Computed values

Y3Zr7Si8 (P1)
functional: r²SCAN
mean atomic volume: 19.8 Å3/atom

MgSO3·5H2O (P1, no. 1)
functional: r²SCAN
net magnetic moment μ: 0.00 μ_B/atom

LiBF4 (Pmn21, no. 31)
functional: PBE0
formation energy from the elements: -3.09 eV/atom
expt.: LiBF4 (P3121): formation enthalpy -1839 kJ/mol (298 K, reaction calorimetry)

delafossite FeAgO2 (R-3m, no. 166)
functional: PBEsol+DMFT at 600 K, paramagnetic
largest instantaneous local magnetic moment along one axis from DMFT: 4.75 Bohr magnetons
max. long-lived local moment mz (DMFT, PM phase): 4.7 Bohr magnetons
DMFT band gap in the paramagnetic phase: 2.1 eV
expt.: optical gap 1.82 eV (3-layer polytype, powder, diffuse reflectance)